Computed values

Within PBEsol, Co5Cu in P2/m (-1.5% biaxial strain in the (010) plane) is found to have a lattice parameter a of 4.214 Å, a unit-cell edge length b of 2.481 Å, a unit-cell parameter c of 5.930 Å, a calculated density of 9.596 g cm⁻³, a nearest-neighbor distance averaged over all atoms of 2.401 Å and a shortest Co–neighbor distance in the first coordination shell of 2.381 Å. Within PBEsol+DMFT, V5Ru4Co intermetallic in P4/mmm is found to have a highest long-lived on-site d-electron moment in the paramagnetic (PM) phase of 0.858 μB, a largest instantaneous d-shell magnetic moment of 1.927 μB and a quasiparticle mass renormalization of 1.744. M-GdNbO4 was studied in PBEsol, where its lattice parameter a equals 7.051 Å, its unit-cell edge length b equals 11.03 Å, its unit-cell parameter c equals 5.082 Å, its calculated density equals 6.996 g cm⁻³, its nearest-neighbor distance averaged over all atoms equals 1.958 Å and its angle β between the conventional lattice vectors a and c equals 131.0 deg. When it is measured, b = 11.09 Å (diffraction, on the paper's own axes). Within vdW-DF3-opt1, Bi4Cd3Cu4Ge in P-43m is found to have a density of states N(E) averaged over approximately EF ± 0.4 eV of 0.352 states/eV per atom.